DFT results

At the PBE level, GdRh (#221) shows a formation energy of -0.77 eV/atom. Measurements on it find a formation enthalpy of -140 kJ/mol (give or take 0.022, by direct synthesis calorimetry).
At the PBE0 level, AlO(OH) (Pmn21) shows a theoretical minimum vertical gap between the valence and conduction bands of 8.63 eV, a ρ of 3.53 g/cc and a formation energy ΔEcp relative to the most competing phases of 36 meV per atom. In experiments on it, the density is 3.533 g/cm³ (δ).
At the r2SCAN level, BaB2C4 (#38) shows a formation energy of -0.29 eV/atom.
According to r2SCAN, Mn3Se4 (#12) has a ρ of 5.39 g/cc, a formation energy ΔEcp relative to the most competing phases of 22 meV per atom, a cohesive energy (E_coh) of 3.63 eV/atom and a DOS at the Fermi level of 0.30 per eV per atom.